CrTiTaO6 (P4_2nm) / r2SCAN+U / mass density 6.48 g/cm^3 / energy above the convex hull of competing phases -1 meV/atom
AuSn2P (R-3m), (10-14) facet / r²SCAN / vacuum work function 4.30 eV
CeRuSn (C2/m) / r²SCAN / cell volume per atom 22.9 Å3/atom
RbCdBr3 (Pnma), (011) facet / r2SCAN+rVV10 / surface energy 0.28 J/m²
AuScO2 (P63/mmc) / r2SCAN+rVV10 / elastic shear modulus 43 GPa / tensile modulus 118 GPa
Hf4NiGe4 (C2/m) / r²SCAN / elastic shear modulus 86 GPa / tensile modulus 216 GPa
ScAgSn2 (P4/mmm) / r²SCAN / total magnetic moment per atom 0.00 μB/atom
Sc3PN (Cmcm) / r2SCAN+rVV10 / maximum local magnetic moment 0.15 μ_B / magnetization 0.00 T / unsigned degree of spin polarisation at EF 0.00 % / E(lowest non-FM order) − E(FM) -7 meV per magnetic atom
Na3Mg2SbS6 (C2/m) / r²SCAN / mass density 2.97 g/cm^3 / energy above the convex hull of competing phases -12 meV/atom / cohesive energy per atom 3.44 eV per atom
FeCoSi (Pnma), (013) facet / r²SCAN / surface energy 1.83 J/m²
XeTe2O2F10 (P21/c) / r²SCAN / high-frequency dielectric constant ε∞ (r2SCAN) 2.43
La2InTe (P4/mmm) / r²SCAN / ΔEf -1.10 eV per atom
K3I2Br (P-3m1) / r2SCAN+rVV10 / K0 15 GPa
LiW12Rh60 (Imm2), non-spin-polarized / r²SCAN / cell volume per atom 13.9 Å3/atom
δ′-SrSiO3, Al(i) / a hydrogen-like model (on r2SCAN's band mass) (remark: a hydrogen-like estimate) / donor CTL below the CB minimum 0.07 eV
Ag2AlBO4 (I-4), (123) facet / r²SCAN / surface energy 0.77 J/m²
BeAl2GeN4 (I-42m) / r²SCAN / mass density 4.04 g/cm^3 / energy above the convex hull of competing phases 38 meV/atom / cohesive energy per atom 5.41 eV per atom
Ca2MnPd7P3 (I-4m2), (100) facet / r²SCAN / vacuum work function 4.08 eV
BaCd2P2 (P-3m1), neutral Cd vacancy / r²SCAN / change in total supercell magnetisation on introducing a vacancy 0.00 μ_B
Zr39C26H (R3), non-spin-polarized / r²SCAN / mass density 6.28 g/cm^3 / cohesive energy per atom 7.25 eV per atom / density of states at the Fermi level 0.372 per eV per atom
Ag2GeSe2S (Cmc21) / r2SCAN+rVV10 / flatness of the equilibrium crystal shape 1.42 / percentage of total facet area from the dominant form in the equilibrium morphology 38 % / average surface energy of the equilibrium crystal shape 0.345 J/m²
Hf15ZrO32 (P1) / r²SCAN / K0 205 GPa
ThFeAsN (P4/nmm) / BEEF-vdW / cell volume per atom 17.9 Å3/atom
Tl16Hg7MoTe16 (Cm) / HSE / computed band gap 1.05 eV
SrCa7Mg4O12 (P3m1) / revTPSS / total magnetic moment per atom 0.00 μB/atom
Ni5AsSe2 (I4/mmm) / r2SCAN+rVV10 / mass density 7.59 g/cm^3 / energy above the convex hull of competing phases 23 meV/atom / cohesive energy per atom 4.39 eV per atom / density of states at the Fermi level 0.71 per eV per atom
CeCoAl4 (Pmma) / r²SCAN / mean E_vac for a set of vacancies 1.20 eV
KAsO3 (P212121) / r²SCAN / cell volume per atom 17.6 Å3/atom [measured: KAsO3 (P21/c): volume = 17.18 Å³/atom (100 K, diffraction)]
Hf2Cr2C3 (C2/m) / r²SCAN / maximum local magnetic moment 1.23 μ_B / magnetization 0.00 T / unsigned degree of spin polarisation at EF 0.00 % / E(lowest non-FM order) − E(FM) -31 meV per magnetic atom
rock-salt LaP / HSE / computed Eg^dir 0.53 eV
CuNi3O6 (Cmmm), (130) facet / r²SCAN / surface energy 1.70 J/m²
Ga3AlP4 (P-43m) / r²SCAN (remark: no self-trapped carrier was found) / EST (hole) 0.00 eV